Simulation summary

BaMnO3 (barium manganese trioxide) [No. 164]
functional: DFT-PBEsol
remark: not the ground state; without LO-TO splitting
top zone-centre optical mode: 658 cm-1
measured: BaMnO3 (P63/mmc): highest zone-centre phonon 660 cm⁻¹ (300 K, Raman scattering)